Task: estimate the HSE result for Ba₂HfSe₄ (I4/mmm) (biaxially strained by +0.5% in the (001) plane).
Answer: lattice parameter a 5.192 Å, c-axis length 16.32 Å, crystal density 5.805 g/cc, average distance from each atom to its closest neighbor 2.787 Å, min. Se–1NN distance 2.596 Å and d_max from Se to its first coordination shell 2.675 Å

Q: What does r²SCAN give for TiAl2 (Cmmm) (-1% biaxial strain in the (100) plane)?
A: The lattice parameter a is 3.938 Å, the lattice parameter b is 11.96 Å, the c-axis length is 3.950 Å, the crystal density is 3.636 g/cc, the average distance from each atom to its closest neighbor is 2.713 Å and the min. Al–1NN distance is 2.706 Å.
Measurements on TiAl2 (Cmmm) find a = 3.959, b = 12.094, c = 4.032 Å (diffraction, on the paper's own axes). Measurements on unstrained TiAl2 (I41/amd) find a density of 3.512 g/cm³ (X-ray density).

Task: estimate the r²SCAN result for dihafnium silicide (I4/mcm).
Answer: lattice parameter a 6.559 Å, c-axis length 5.168 Å, crystal density 11.50 g/cc and average distance from each atom to its closest neighbor 2.723 Å
In the lab, it shows a = 6.48, c = 5.21 Å (tetragonal) and a density of 11.7 g/cm³ (tetragonal, calculated from lattice constants).

Task: estimate the r²SCAN result for ScCo2BSi (Fmm2).
Answer: lattice parameter a 5.113 Å, lattice parameter b 5.115 Å, c-axis length 8.871 Å, crystal density 5.775 g/cc, average distance from each atom to its closest neighbor 2.215 Å and mean bond length at the B site for 5-fold coordination 2.079 Å

Task: estimate the r²SCAN result for indium mononitride.
Answer: lattice parameter a 3.548 Å, c-axis length 5.721 Å, crystal density 6.861 g/cc, average distance from each atom to its closest neighbor 2.161 Å and mean bond length at the N site for 4-fold coordination 2.164 Å
In the lab, it shows a = 3.545 Å (300 K) and a density of 6.81 g/cm³ (298 K).

Task: estimate the r²SCAN result for Al₃NP₂ (Imm2).
Answer: lattice parameter a 3.591 Å, lattice parameter b 10.91 Å, c-axis length 5.042 Å, crystal density 2.638 g/cc and average distance from each atom to its closest neighbor 2.065 Å

Q: What does r²SCAN give for TaAu2 (P6/mmm)?
A: The lattice parameter a is 4.646 Å, the c-axis length is 2.748 Å, the crystal density is 18.58 g/cc, the average distance from each atom to its closest neighbor is 2.704 Å and the mean bond length at the Ta site for 14-fold coordination is 2.976 Å.

Task: estimate the r2SCAN+rVV10 result for Pb2TeCl2 (C2/m).
Answer: lattice parameter a 7.761 Å, lattice parameter b 4.484 Å, c-axis length 9.498 Å, crystal density 6.400 g/cc, average distance from each atom to its closest neighbor 2.984 Å and mean bond length at the Cl site for 3-fold coordination 2.921 Å

Q: What does r2SCAN+D3(BJ) give for ordered GeS₀.₅Te₁.₅ (Cm)?
A: The lattice parameter a is 11.57 Å, the lattice parameter b is 6.392 Å, the c-axis length is 6.647 Å, the crystal density is 4.596 g/cc, the average distance from each atom to its closest neighbor is 2.424 Å and the interaxial angle β in the conventional cell is 124.6 °.

Q: What does r²SCAN give for ordered In₀.₂Ga₀.₈As₀.₈Sb₀.₂ (Imm2)?
A: The lattice parameter a is 4.136 Å, the lattice parameter b is 4.137 Å, the c-axis length is 29.27 Å, the crystal density is 5.406 g/cc and the average distance from each atom to its closest neighbor is 2.508 Å.

Task: estimate the r²SCAN result for Ta₃Nb₄ (I4/mmm).
Answer: lattice parameter a 3.307 Å, c-axis length 23.09 Å, crystal density 12.02 g/cc, average distance from each atom to its closest neighbor 2.858 Å, min. Ta–1NN distance 2.861 Å and d_max from Ta to its first coordination shell 2.868 Å

Task: estimate the r²SCAN result for Na₂In₃Cl₅ (C2/m) (remark: doubtful: two programs disagree under PBEsol).
Answer: lattice parameter a 13.71 Å and c-axis length 11.16 Å

Task: estimate the r²SCAN result for Y₃Sc₂InN₆ (C2/m) (+1.2% uniaxial deformation along [010]).
Answer: lattice parameter a 10.54 Å, lattice parameter b 4.819 Å, c-axis length 6.664 Å, crystal density 5.742 g/cc, average distance from each atom to its closest neighbor 2.293 Å and min. Sc–1NN distance 2.228 Å

Task: estimate the r²SCAN result for wolframite-type scandium orthoniobate (biaxially strained by +3% in the (001) plane).
Answer: lattice parameter a 4.966 Å, lattice parameter b 5.859 Å, c-axis length 4.963 Å, crystal density 4.643 g/cc, average distance from each atom to its closest neighbor 1.949 Å and min. Sc–1NN distance 2.081 Å

Q: What does r²SCAN give for NaRb₂TlF₆ (R3̄) (biaxially strained by -0.75% in the (0001) plane)?
A: The lattice parameter a is 6.183 Å, the c-axis length is 15.29 Å, the crystal density is 5.042 g/cc, the average distance from each atom to its closest neighbor is 2.329 Å, the min. Na–1NN distance is 2.232 Å and the d_max from Na to its first coordination shell is 2.232 Å.

Q: What does GGA-PBEsol give for LaCoNiAs₂ (F222)?
A: The lattice parameter a is 5.736 Å, the lattice parameter b is 5.741 Å, the c-axis length is 10.11 Å, the crystal density is 8.103 g/cc, the average distance from each atom to its closest neighbor is 2.503 Å and the mean bond length at the Ni site for 4-fold coordination is 2.333 Å.

Task: estimate the HSE result for RbTlCuAuI₄ (C2) (+0.5% uniaxial deformation along [100]).
Answer: lattice parameter a 12.24 Å, lattice parameter b 9.058 Å, c-axis length 8.474 Å, crystal density 5.138 g/cc, average distance from each atom to its closest neighbor 2.789 Å and min. Cu–1NN distance 2.461 Å

Task: estimate the GGA-PBEsol result for CrCo₈ (I4/mmm) (remark: doubtful).
Answer: lattice parameter a 7.341 Å, c-axis length 3.461 Å, crystal density 9.322 g/cc and average distance from each atom to its closest neighbor 2.446 Å

Q: What does r²SCAN give for ScCo2CSi (Fmm2)?
A: The lattice parameter a is 5.020 Å, the lattice parameter b is 5.019 Å, the c-axis length is 8.765 Å, the crystal density is 6.104 g/cc, the average distance from each atom to its closest neighbor is 2.158 Å and the mean bond length at the C site for 5-fold coordination is 2.044 Å.

Q: What does r2SCAN+D3(BJ) give for Hf₃Te₂ (I4/mmm) (biaxially strained by +0.75% in the (001) plane)?
A: The lattice parameter a is 3.710 Å, the c-axis length is 18.13 Å, the crystal density is 10.52 g/cc, the average distance from each atom to its closest neighbor is 2.945 Å, the min. Te–1NN distance is 2.931 Å and the d_max from Te to its first coordination shell is 3.001 Å.
As measured, unstrained Hf3Te2 (I4/mmm) has a = 3.684, c = 17.901 Å (cell quoted from ICSD entry 75936).

Q: What does r²SCAN give for ordered NbNiSi₀.₂₅Ge₀.₇₅ (I4mm) (-0.75% uniaxial deformation along [110])?
A: The lattice parameter a is 5.086 Å, the c-axis length is 13.01 Å, the crystal density is 8.410 g/cc, the average distance from each atom to its closest neighbor is 2.432 Å, the min. Ge–1NN distance is 2.351 Å and the d_max from Ge to its first coordination shell is 2.691 Å.

Q: What does r²SCAN give for CoNi₅ (P4/mmm) (-1.6% uniaxial deformation along [110])?
A: The lattice parameter a is 2.443 Å, the c-axis length is 10.57 Å, the crystal density is 9.276 g/cc, the average distance from each atom to its closest neighbor is 2.442 Å, the min. Ni–1NN distance is 2.441 Å and the d_max from Ni to its first coordination shell is 2.489 Å.

Q: What does r²SCAN give for zinc tin diphosphide (P4̄m2) (biaxially strained by +1.6% in the (001) plane)?
A: The lattice parameter a is 4.066 Å, the c-axis length is 5.542 Å, the crystal density is 4.459 g/cc, the average distance from each atom to its closest neighbor is 2.425 Å, the min. Sn–1NN distance is 2.537 Å and the d_max from Sn to its first coordination shell is 2.537 Å.
Experiment gives unstrained ZnSnP2 (chalcopyrite, I-42d) a density of 4.52 g/cm³ (298 K, X-ray).

Q: What does HSE give for MgAl₂TiO₆ (R3) (-1.2% uniaxial deformation along [0001])?
A: The lattice parameter a is 4.921 Å, the c-axis length is 13.09 Å, the crystal density is 4.031 g/cc, the average distance from each atom to its closest neighbor is 1.882 Å, the min. Ti–1NN distance is 1.895 Å and the d_max from Ti to its first coordination shell is 2.026 Å.